DFT results

GW (G0W0 from HSE06) run on ZnWO4 (space group P2/c), +2.4% uniaxial strain along [001], other dimensions held finished: computed band-gap energy = 4.90 eV
r²SCAN+D3(BJ)-ATM run on tetragonal AsCs2F5O (space group No. 107) finished: volume = 20.1 Å³/atom
r²SCAN-L run on tetragonal P2PtSi (space group No. 115) finished: E_f = -0.31 eV per atom
PBEsol+D3 run on cubic aluminium antimonide (AlSb) (space group No. 216) finished: volume = 28.7 Å³/atom; vs observed: volume 28.86 Å³/atom (diffraction)
PET-MAD-S 1.6 (machine-learned potential) run on triclinic ClI5In2KLa (space group No. 1) finished: E_f = -1.47 eV per atom
optPBE-vdW run on beta-mercuric sulfide, under biaxial strain of +3% in the (001) plane, other dimensions fixed (remark: without LO-TO splitting) finished: ω_max(Γ) = 129 1/cm; vs observed: HgS (F-43m): highest zone-centre phonon 177 cm⁻¹ (film, optical spectra)
HSE06 hybrid DFT run on BaCa2SrNb2O9 (space group P-3m1) finished: volume = 15.6 Å³/atom
HSE12s run on rhombohedral Al2GaInN4 (space group No. 160) finished: computed band-gap energy = 2.34 eV